DFT results

Formula  Space group  Functional  Result  expt.
As8S14  P-1, triclinic  r2SCAN+D4  volume per atom 28 Å³/atom  -
K2NiP2  Cmcm, orthorhombic  r²SCAN  volume per atom 25 Å³/atom  volume 24.76 Å³/atom (diffraction)
Ba2CuO2Cl  R-3m, rhombohedral  PBE  crystallographic density Dx 4.40 g cm⁻³; energy relative to competing phases -69 meV/atom; cohesive energy of the solid 4.65 eV per atom  -
dimercury diiodide  I4/mmm, tetragonal  r2SCAN+D4  magnitude of the lattice energy 129.7 kJ/mol  -